Computed values

rock-salt PbTe [Fm-3m], +2.4% uniaxial strain along [001] by LDA → V/N 33.3 Å³ per atom [measured: unstrained PbTe (Fm-3m): volume 33.36 Å³/atom (120 K, diffraction)]
antiperovskite Co3InN, +1% uniaxial strain along [111] by PBE → V/N 11.5 Å³ per atom
B2 MnPt [#221] by optB86b-vdW (remark: not the ground state) → V/N 14.9 Å³ per atom [measured: MnPt (P4/mmm): volume 14.66 Å³/atom (diffraction)]
Zr4S2Se3Te3 [P3m1] by r2SCAN+rVV10 → V/N 27.0 Å³ per atom